First-principles data

Task: estimate the LDA result for hexagonal Ga₂Mg₆Ni (P6̄2m) (remark: doubtful).
Answer: DOS within ~0.2 eV of E_F 0.363 states/eV per atom

Q: What does PBEsol give for tetragonal AgCo (P4/nmm) (remark: doubtful)?
A: The MAE per atom (> 0 for easy axis) is -0.108 meV/atom.

Task: estimate the HSE06 result for cubic tantalum(IV) oxide (Fm3̄m).
Answer: calculated energy band gap 0.00 eV
Experiment gives TaO2 (P42/mnm) a band gap of 0.3 eV (film, spectroscopic ellipsometry).

Task: estimate the HSE06 result for monoclinic AsPSiZn (Cc).
Answer: calculated smallest direct gap 1.857 eV and orientationally averaged effective hole mass (harmonic average) 0.249 m0